Task: estimate the r2SCAN+rVV10 result for trigonal V₂Mo₃ZrN₆ (P3m1, trigonal).
Answer: density of states within about 0.4 eV of the Fermi level 0.440 states/eV per atom

Q: What does PBEsol give for orthorhombic Cr₂IrSbO₈ (Cmmm, orthorhombic)?
A: The density of states within about 0.4 eV of the Fermi level is 0.273 states/eV per atom, the spin polarisation near the Fermi level is 78.37 % and the largest spin moment on one atom is 2.309 μB.

Q: What does r2SCAN give for rhombohedral CdMg₂Ge₄O₇ (R3m, rhombohedral)?
A: The density of states within about 0.4 eV of the Fermi level is 0.218 states/eV per atom.

Q: What does HSE06 give for TaV2Rh3Ni6 (C2/m) (+1.5% biaxial strain in the (100) plane)?
A: The density of states within about 0.4 eV of the Fermi level is 0.460 states/eV per atom, the energy relative to the unstrained cell is 7.996 meV/atom and the mean in-plane stress, positive in tension is 6.879 GPa.

Q: What does r2SCAN+rVV10 give for trigonal MoNbTe₄ (P3̄m1, trigonal) ((0001) plane strained biaxially by -1%)?
A: The density of states within about 0.4 eV of the Fermi level is 0.456 states/eV per atom, the energy relative to the unstrained cell is 2.567 meV/atom and the mean in-plane stress, positive in tension is -1.455 GPa.

Task: estimate the HSE06 result for CoNi12Cu3 (P4/mmm).
Answer: density of states within about 0.4 eV of the Fermi level 0.416 states/eV per atom, spin polarisation near the Fermi level -44.27 % and largest spin moment on one atom 2.350 μB

Q: What does PBEsol give for hexagonal Mo₃Ni₂O₈ (P6₃mc, hexagonal) (under uniaxial strain of +1% in the [0001] direction) (remark: doubtful: a label or description may not fit the structure that was computed)?
A: The density of states within about 0.4 eV of the Fermi level is 0.410 states/eV per atom, the spin polarisation near the Fermi level is -40.03 %, the largest spin moment on one atom is 1.464 μB, the energy relative to the unstrained cell is 0.335 meV/atom and the uniaxial stress, positive in tension is 1.387 GPa.
Experiment gives unstrained Mo3Ni2O8 (hexagonal, polar honeycomb M2Mo3O8 type, P63mc) an ordered moment of 1.47 μB (single crystal, for Ni, 2 K, single-crystal neutron diffraction).

Q: What does HSE06 give for orthorhombic Pd₅Lu₂B₄ (Fmmm, orthorhombic)?
A: The density of states within about 0.4 eV of the Fermi level is 0.369 states/eV per atom.

Q: What does SCAN give for orthorhombic Al₆Ni₅ (Immm, orthorhombic) (remark: doubtful: the average over energy may be far from the value at the Fermi level itself, and can even change the other way)?
A: The density of states within about 0.4 eV of the Fermi level is 0.387 states/eV per atom.

Q: What does PBEsol+SOC give for LaFe4Al8 (I4/mmm)?
A: The density of states within about 0.4 eV of the Fermi level is 0.630 states/eV per atom, the largest spin moment on one atom is 1.490 μB and the largest orbital moment on one atom, in size is 0.051 μB.

Task: estimate the r2SCAN result for cubic Ag₁₂W (Im3̄, cubic).
Answer: density of states within about 0.4 eV of the Fermi level 0.510 states/eV per atom

Task: estimate the WC result for orthorhombic NbTi₃O₈ (Cmmm, orthorhombic).
Answer: density of states within about 0.4 eV of the Fermi level 0.652 states/eV per atom, spin polarisation near the Fermi level 44.84 % and largest spin moment on one atom 0.275 μB

Task: estimate the PBEsol result for monoclinic SnInAu₂ (Pm, monoclinic) (Pm ordered phase, 100% dissimilar pairs).
Answer: density of states within about 0.4 eV of the Fermi level 0.382 states/eV per atom

Q: What does optB88-vdW give for trigonal PbGe₁₄Si (P3m1, trigonal) (under 3 GPa)?
A: The density of states within about 0.4 eV of the Fermi level is 0.119 states/eV per atom.

Task: estimate the v2-sregTM result for orthorhombic LuSe₅ (Cmcm, orthorhombic) (keeping the ScSe₅ lattice).
Answer: density of states within about 0.4 eV of the Fermi level 0.351 states/eV per atom

Task: estimate the BLYP result for monoclinic Rh₃IrMo₈Nb₄ (Cm, monoclinic).
Answer: density of states within about 0.4 eV of the Fermi level 1.132 states/eV per atom